When BaAg2Sn2 [P4/nmm] is calculated with DFT-r2SCAN, the L* is 71, the color coordinate a* is 13, the color parameter b* is -1 and the C* is 13.
When ScCo2Al10 [Cmcm] is calculated with DFT-r2SCAN, the mean Bader effective charge QB of Sc is 1.47 e, the mean Bader effective charge QB of Co is -4.06 e and the mean Bader effective charge QB of Al is 0.67 e.
We ran r²SCAN+U on cubic Ba2TaWO6 [Fm-3m, cubic] and found that its dE_g/dP is -33.3 meV/GPa, its computed dE_g/d ln V is 5.75 eV, its computed dE_g^dir/d ln V is 4.59 eV, its fractional change in magnetic moment per fractional change in volume is 0.40 and its hydrostatic bulk modulus is 173 GPa.
When tetragonal Ba2LaFe2O7 [I4/mmm, tetragonal] is calculated with r²SCAN+U, the closest Fe–O contact distance is 1.95 Å, the closest La–O contact distance is 2.68 Å and the closest Ba–O contact distance is 2.75 Å.
We ran r²SCAN+U on RbCoTeO6 [P312] and found that its mean Bader effective charge QB of Rb is 0.92 e, its mean Bader effective charge QB of Co is 1.78 e, its mean Bader effective charge QB of Te is 3.38 e and its mean Bader effective charge QB of O is -1.01 e.
When monoclinic FeNi [Cm, monoclinic] is calculated with DFT-r2SCAN, the net magnetization is 1.8 μ_B/atom. Measurements on FeNi (alloy, Fm-3m) find a saturation moment per atom of 1.64 μB (magnetic induction).
When monoclinic CrRe2O8 [C2/m, monoclinic] is calculated with r²SCAN+U+rVV10, the formation energy relative to the convex hull is 70 meV atom⁻¹, the mass density is 6.23 g/cm^3 and the ΔHf (incl. SOC) is -1.817 eV/atom.
When orthorhombic Nb14WFe [Cmmm, orthorhombic] is calculated with DFT-r2SCAN, the net magnetization is 0.0 μ_B/atom.
We ran r²SCAN+U on cubic Ra2AcUO6 [Fm-3m, cubic] and found that its formation energy is -3.4 eV/atom.
We ran r²SCAN+rVV10 on monoclinic SnBiAs [C2/m, monoclinic] and found that its imaginary part of the dielectric constant due to interband transitions at 0.5 eV is 43, its imaginary part of the dielectric constant due to interband transitions at 0.75 eV is 39, its imaginary part of the dielectric constant due to interband transitions at 1 eV is 28, its imaginary part of the dielectric constant due to interband transitions at 1.25 eV is 16, its imaginary part of the dielectric constant due to interband transitions at 1.5 eV is 15 and its imaginary part of the dielectric constant due to interband transitions at 2 eV is 22.
We ran r²SCAN+rVV10 on CsCl-type RbCl and found that its valence-band separation Ev1 − Ev2 is 0.00 eV.
We ran DFT-r2SCAN on orthorhombic PaVO4 [Cmmm, orthorhombic] and found that its magnetic polarization J is 0.30 T.
We ran DFT-r2SCAN on monoclinic SrAg3Ga2 [C2/m, monoclinic] and found that its Ga–Ga nearest-neighbor distance is 2.47 Å, its closest Ag–Ga contact distance is 2.61 Å and its closest Sr–Ga contact distance is 3.34 Å.
When monoclinic Pd12Pt5Au [C2/m, monoclinic] is calculated with DFT-r2SCAN, the DOS(EF) is 1.32 per eV per atom.
When monoclinic KZn2AsH2 [P2_1/m, monoclinic] is calculated with DFT-r2SCAN, the conduction-band effective mass is 0.49 m0.
We ran DFT-r2SCAN on Sr2Ru2CP2 [C2/m] and found that its magnitude of the Ru quadrupole coupling constant is 20.8 MHz, its maximum ruthenium nuclear quadrupole resonance (NQR) frequency is 5.63 MHz, its electric field gradient Vzz at C is -3.31 ×10²¹ V/m², its EFG asymmetry (C) is 0.30, its electric field gradient Vzz at P is -2.44 ×10²¹ V/m² and its EFG asymmetry (P) is 0.95.